Calculated properties

| formula | space group | system | functional | remark | result | measured |
|---|---|---|---|---|---|---|
| RbH<sub>4</sub>VO<sub>2</sub>F<sub>4</sub> | No. 15 | neutral missing F atom (Va<sub>F</sub>) (site 1 of 2), 24-atom cell | DFT (PBEsol) | - | calculated widest gap near the Fermi level 4.032 eV; calculated gap between filled and empty levels 0.000 eV | - |
| Cd5S4Se | I-4 | - | RS-DDH | - | calculated widest gap near the Fermi level 2.258 eV; calculated gap between filled and empty levels 2.258 eV | - |
| V<sub>3</sub>SrO<sub>7</sub> | No. 59 | Nb replacing vanadium (Nb<sub>V</sub>) (9-fold site), 1 in 12 | EV93 | - | calculated widest gap near the Fermi level 0.602 eV; calculated gap between filled and empty levels 0.602 eV | - |
| InGeS<sub>3</sub> | - | Te replacing S (Te<sub>S</sub>) in a sheet, 16.7% Te | WC | - | calculated widest gap near the Fermi level 1.347 eV; calculated gap between filled and empty levels 1.347 eV | - |
| ZnCd<sub>3</sub>STe<sub>3</sub> | No. 160 | - | PBE0 | - | calculated widest gap near the Fermi level 1.772 eV; calculated gap between filled and empty levels 1.772 eV | - |
| MnGa2S3Te | P1 | neutral Ga-on-Te antisite, 35-atom cell | DFT (PBEsol) | - | calculated widest gap near the Fermi level 0.490 eV; calculated gap between filled and empty levels 0.490 eV | - |
| Cd<sub>6</sub>STe<sub>5</sub> | No. 21 | neutral missing Te atom (v<sub>Te</sub>) (site 1 of 3), 24-atom cell | hybrid DFT (HSE06) | - | calculated widest gap near the Fermi level 1.637 eV; calculated gap between filled and empty levels 1.637 eV | - |
| Sr2NH | R-3m | neutral Cu interstitial, 28-atom cell | hybrid DFT (HSE06) | - | calculated widest gap near the Fermi level 1.017 eV; calculated gap between filled and empty levels 1.017 eV; net spin moment of the cell 1 μB; largest spin moment on one atom 0.072 μB | - |
| MoSeTe | P63mc | - | hybrid DFT (HSE06) | - | calculated widest gap near the Fermi level 1.157 eV; calculated gap between filled and empty levels 1.157 eV | - |
| Pt<sub>3</sub>TeS<sub>5</sub> | - | two-dimensional (2D) nanosheet | DFT (r2SCAN) | - | calculated widest gap near the Fermi level 1.351 eV; calculated gap between filled and empty levels 1.351 eV | - |
| HgCd<sub>7</sub>Se<sub>7</sub>Te | No. 8 | neutral missing Se atom (v<sub>Se</sub>) (site 6 of 7), 32-atom cell | DFT (PBEsol) | - | calculated widest gap near the Fermi level 0.668 eV; calculated gap between filled and empty levels 0.668 eV | - |
| CdCs<sub>3</sub>Cl<sub>5</sub> | No. 140 | Ga replacing Cd (Ga<sub>Cd</sub>), 1 in 4 | hybrid DFT (HSE06) | - | calculated widest gap near the Fermi level 2.798 eV; calculated gap between filled and empty levels 1.297 eV; net spin moment of the cell 1 μB; largest spin moment on one atom 0.332 μB | - |
| GaSnTlF<sub>6</sub> | No. 143 | Ag replacing Sn (Ag<sub>Sn</sub>), 1 in 6 | DD-PBE0 | doubtful | calculated widest gap near the Fermi level 3.656 eV | - |
| Cu<sub>2</sub>BeI<sub>4</sub> | No. 121 | Zn replacing Cu (Zn<sub>Cu</sub>), 1 in 10 | hybrid DFT (HSE06) | - | calculated widest gap near the Fermi level 1.952 eV; calculated gap between filled and empty levels 0.828 eV; net spin moment of the cell 1 μB; largest spin moment on one atom 0.420 μB | - |
| Ti<sub>3</sub>La<sub>4</sub>O<sub>12</sub> | No. 148 | Mn replacing Ti (Mn<sub>Ti</sub>) (site 2 of 2), 1 in 6 | hybrid DFT (HSE06) | - | calculated widest gap near the Fermi level 3.754 eV; calculated gap between filled and empty levels 3.754 eV; net spin moment of the cell 3 μB | undoped Ti3La4O12 (R-3): band gap = 3.95 eV (powder, diffuse reflectance onset) |
| Cs<sub>4</sub>Rb<sub>2</sub>SbBi | No. 187 | - | hybrid DFT (HSE06) | - | calculated widest gap near the Fermi level 0.461 eV; calculated gap between filled and empty levels 0.461 eV | - |
| orthorhombic silver aluminium oxide | - | Se replacing Ag (Se<sub>Ag</sub>), 1 in 8 | DFT (PBEsol) | doubtful | calculated widest gap near the Fermi level 0.314 eV | undoped AgAlO2 (Pna21): band gap = 2.83 eV |
| Hg<sub>2</sub>Cd<sub>3</sub>Se<sub>5</sub> | No. 44 | Cl replacing Se (Cl<sub>Se</sub>) (site 1 of 3), 20% Cl | hybrid DFT (HSE06) | - | calculated widest gap near the Fermi level 0.422 eV; calculated gap between filled and empty levels 0.000 eV | - |
| NaSr2TlCl6 | R3 | Ba substituting for Sr (site 2 of 2), 1 in 8 | PBE0 | - | calculated widest gap near the Fermi level 6.111 eV; calculated gap between filled and empty levels 6.111 eV | - |
| In2Ga3N5 | Imm2 | Cd substituting for Ga (site 2 of 2), 1 in 9 | DSH | doubtful: the run may have ended in a false, metastable or unconverged electronic or spin state | calculated widest gap near the Fermi level 0.826 eV; calculated gap between filled and empty levels 0.000 eV; net spin moment of the cell 0.500 μB; largest spin moment on one atom 0.200 μB | In2Ga3N5 (alloy, P63mc): band gap = 2.05 eV (film, optical transmission) |
| Sn<sub>2</sub>CdPbS<sub>4</sub> | No. 6 | neutral missing S atom (v<sub>S</sub>) (next to 4 Pb and 2 Sn), 32-atom cell | hybrid DFT (HSE06) | doubtful | calculated widest gap near the Fermi level 0.222 eV | - |
| silicon(IV) oxide | No. 1 | neutral missing O atom (v<sub>O</sub>) (site 7 of 8), 24-atom cell | PBEsol+D3(BJ) | - | calculated widest gap near the Fermi level 4.820 eV; calculated gap between filled and empty levels 4.820 eV | undoped SiO2 (phase not stated): band gap = 9.0 eV (300 K) |
| WO3 | P-421m | Sn substituting for W, 1 in 8 | hybrid DFT (HSE06) | doubtful: the moment doesn't fit the electron count, so bands are partly filled on this k-mesh | calculated widest gap near the Fermi level 2.527 eV; calculated gap between filled and empty levels 0.000 eV; net spin moment of the cell 1 μB; largest spin moment on one atom 0.280 μB | undoped WO3 (P21/c): band gap = 2.75 eV (crystalline) |
| strontium oxide chloride | No. 186 | neutral He in an interstitial position (He<sub>i</sub>), 44-atom cell | DD-r²SCANH | - | calculated widest gap near the Fermi level 7.992 eV; calculated gap between filled and empty levels 7.992 eV | - |
| CuPt-ordered Ga<sub>2</sub>PAs | No. 160 | neutral Li in an interstitial position (Li<sub>i</sub>), 28-atom cell | DFT-LDA | - | calculated widest gap near the Fermi level 0.888 eV; calculated gap between filled and empty levels 0.000 eV | undoped Ga2PAs (alloy, F-43m): band gap = 2.0 eV (300 K) |
| In<sub>2</sub>Cs<sub>4</sub>S<sub>5</sub> | No. 2 | Rb replacing Cs (Rb<sub>Cs</sub>) (3-fold site), 1 in 16 | PBEsol+D3(BJ) | - | calculated widest gap near the Fermi level 2.209 eV; calculated gap between filled and empty levels 2.209 eV | - |
| GaSeS | No. 1 | As replacing Se (As<sub>Se</sub>) (3-fold site), 12.5% As | hybrid DFT (HSE06) | - | calculated widest gap near the Fermi level 1.520 eV; calculated gap between filled and empty levels 0.000 eV | - |
| SnPb<sub>3</sub>Se<sub>3</sub>Te | No. 38 | neutral Pb-on-Sn antisite (Pb<sub>Sn</sub>), 32-atom cell | SOGGA11-X | - | calculated widest gap near the Fermi level 1.560 eV; calculated gap between filled and empty levels 1.560 eV | - |
| YRb<sub>2</sub>CsI<sub>6</sub> | No. 146 | - | AM05 | - | calculated widest gap near the Fermi level 3.582 eV; calculated gap between filled and empty levels 3.582 eV | - |
| Na3TeH | P63/mmc | S substituting for Te, 1 in 6 | PBEsol+D3(BJ) | - | calculated widest gap near the Fermi level 2.521 eV; calculated gap between filled and empty levels 2.521 eV | - |
| yttrium indate | No. 62 | Ga replacing In (Ga<sub>In</sub>), 25% Ga | SCAN+rVV10 | - | calculated widest gap near the Fermi level 3.475 eV; calculated gap between filled and empty levels 3.475 eV | undoped YInO3 (P63cm): band gap = 3.8 eV (powder, diffuse reflectance edge) |
| Ca2Al2O5 | Ima2 | Pt substituting for Ca, 1 in 8 | r²SCAN0 | - | calculated widest gap near the Fermi level 4.842 eV; calculated gap between filled and empty levels 4.842 eV | - |